Task: estimate the LDA+SOC result for AgAl in #187 (+2.4% biaxial strain in the (0001) plane).
Answer: density of states within about 0.2 eV of the Fermi level 0.264 states/eV per atom and mean Fermi velocity 9.681 10⁵ m/s

Task: estimate the DFT (r2SCAN) result for a two-dimensional crystal of antimony trioxide (Sb2O3) (remark: doubtful: it includes the strain energy of another functional's geometry).
Answer: formation energy -1.4 eV per atom

Q: What does PBE+D3 give for ordered Ga0.5Al0.5P0.5Sb0.5 in #156?
A: The formation energy is -0.3 eV per atom.

Q: What does PBE+D3(BJ) give for ordered GaTe0.25Se0.25S0.5 in #156 (+2% uniaxial strain along [1-100])?
A: The lowest optical phonon at the zone centre (negative if imaginary) is 22.80 cm⁻¹.

Q: What does CHGNet 0.3.0 (machine-learned potential) give for Ag4AlCu3 in #25 (+1% biaxial strain in the (100) plane)?
A: The energy relative to the unstrained cell is 1.077 meV/atom and the mean in-plane stress, positive in tension is 1.122 GPa.

Task: estimate the DFT-PBEsol result for silver chromium disulfide (AgCrS2) in #160 (remark: without LO-TO splitting).
Answer: highest zone-center phonon 379 cm⁻¹

Q: What does DFT-PBEsol give for N4NbTi2V in #160?
A: The density of states within about 0.2 eV of the Fermi level is 0.495 states/eV per atom.

Q: What does PET-OMat-S+D3(BJ) (machine-learned potential) give for ordered In0.5Ga0.25Al0.25N in #7 (+1.6% biaxial strain in the (001) plane)?
A: The volume is 13 Å³ per atom.

Q: What does PET-OMat-S (machine-learned potential) give for ordered Sc0.5Ga0.5N in #115 (+1.5% uniaxial strain along [100])?
A: The volume is 13 Å³ per atom.

Task: estimate the DFT-PBEsol result for FeNiPt2 in #47.
Answer: longest distance from Fe to its first shell of neighbours 2.692 Å

Q: What does SevenNet-0 (machine-learned potential) give for AuNiSn2 in #164?
A: The formation energy is -0.3 eV per atom.

Task: estimate the DFT-PBE result for ordered In0.5Al0.5P in #115 (+1.6% biaxial strain in the (001) plane, other dimensions held).
Answer: mean distance to the nearest neighbour 2.469 Å, shortest distance from P to its first shell of neighbours 2.432 Å and longest distance from P to its first shell of neighbours 2.579 Å

Task: estimate the SevenNet-l3i5 (machine-learned potential) result for ZB gallium arsenide.
Answer: volume 24 Å³ per atom
As measured, it has a volume of 22.59 Å³/atom (diffraction).

Q: What does PET-OMat-S (machine-learned potential) give for RuPdNi2Si8 in P4/mmm?
A: The bulk modulus is 147 GPa.

Q: What does DFT-PBE give for Fe10Ge2Tb in #129?
A: The lattice constant a is 8.385 Å and the lattice constant c is 4.870 Å.

Q: What does PBE+D3(BJ) give for ordered W0.5Mo0.5S2 in #160 (+1% uniaxial strain along [11-20]) (remark: doubtful)?
A: The electron effective mass is 0.62 electron masses.

Task: estimate the DFT-PBE result for Ga4Ni3 in #12 (on the lattice of Ni3Al4).
Answer: density of states within about 0.2 eV of the Fermi level 0.495 states/eV per atom

Task: estimate the SCAN result for FeO6Sr2Ta in #123.
Answer: density of states within about 0.2 eV of the Fermi level 0.145 states/eV per atom, spin polarisation near the Fermi level -66.91 % and largest spin moment on one atom 3.999 μB

Task: estimate the GFN1-xTB (tight binding) result for Ga4NPAs2 in I-4 (+1% biaxial strain in the (001) plane).
Answer: volume 20 Å³ per atom

Task: estimate the PBEsol+SOC result for a two-dimensional crystal of S8SnTi2Zr (+2% biaxial strain in its plane).
Answer: ionization energy 6.3 eV

Q: What does rSCAN give for C3Ge2Si4Sn in #156 (remark: doubtful: it includes the strain energy of another functional's geometry)?
A: The formation energy is 0.2 eV per atom.

Task: estimate the HSE06@PBE result for SnGeSi2O8 in C2 (+0.8% uniaxial strain along [100]).
Answer: calculated smallest direct gap 5.341 eV

Task: estimate the PBE0 result for Al3BN4 in P-43m.
Answer: calculated smallest direct gap 5.316 eV

Task: estimate the DFT-PBEsol result for Hf2Y in #166.
Answer: calculated band gap 0.0 eV

Q: What does DFT-PBEsol give for InP3Sb2 in #187?
A: The volume is 26 Å³ per atom.

Q: What does DFT-PBEsol give for FeO6Sn2Ta in #123?
A: The formation energy is -1.7 eV per atom.

Q: What does hybrid DFT (HSE06) give for INaSiSr2 in #99 (+2.25% shear strain between [100] and [001])?
A: The calculated smallest direct gap is 0.303 eV.

Q: What does DFT-PBE give for ordered Mo0.5W0.5Se3 in #99?
A: The lowest optical phonon at the zone centre (negative if imaginary) is -85.97 cm⁻¹.

Q: What does DFT-PBE give for MnCuAs in Pmm2?
A: The density of states within about 0.2 eV of the Fermi level is 0.515 states/eV per atom, the spin polarisation near the Fermi level is -18.13 % and the largest spin moment on one atom is 4.001 μB.
In experiments on MnCuAs (Pnma), the ordered moment is 4.3 μB (for Mn, give or take 0.2, at 6 K, by neutron diffraction, on a single crystal of Cu₀.₉₈Mn₀.₉₆As).

Task: estimate the DFT-PBE result for cubic strontium titanate in #221 (remark: doubtful).
Answer: hole mass (harmonic mean over directions) 1.166 m_e

Q: What does rev-vdW-DF2 give for ordered Sn0.5Si0.5O2 in #65 (+6.75% shear strain between [001] and [010])?
A: The electron effective mass is 0.24 electron masses.

Task: estimate the LDA (VWN) result for Ni2PdPt in #65 (on the lattice of FePtNi2).
Answer: magnetic moment 0.4 μB per atom